Simulation summary

When NiAs-type NiTe(101̄1) surface (slab: large) is calculated with learned potential, on a structure that it relaxed and DFT didn't, the adsorption energy of H by a learned potential, on a structure that it relaxed and DFT didn't is 0.21 eV, the adsorption energy of O by a learned potential, on a structure that it relaxed and DFT didn't is 1.93 eV and the adsorption energy of H less that of O by a learned potential, on a structure that it relaxed and DFT didn't is -1.72 eV.
When KCuS (Cmcm) is calculated with r²SCAN+rVV10, the volume is 26.4 Å³/atom.
We ran r²SCAN+rVV10 on a neutral Se vacancy in CdIn4As4Se (R3m) and found that its change of the net moment by a vacancy is 0.00 μB.
When Rb2GdScO4 (Pbcn) is calculated with r²SCAN+rVV10, the net moment is 0.00 μB/atom.
We ran DFT (r2SCAN) on beta-tin Ge (I41/amd) and found that its volume is 18.7 Å³/atom. When Ge (Fd-3m) is measured, the volume is 22.64 Å³/atom (298 K, diffraction).
We ran DFT (r2SCAN) on AcPdTl (P6̄2m) and found that its bulk modulus is 70 GPa.
We ran hybrid DFT (HSE06) on PdO₂ (Pnma) and found that its calculated least direct gap is 2.38 eV.
We ran r²SCAN+rVV10 on Ni₂CrTh₄N₇(017) surface (Immm) and found that its surface energy is 1.75 J/m2.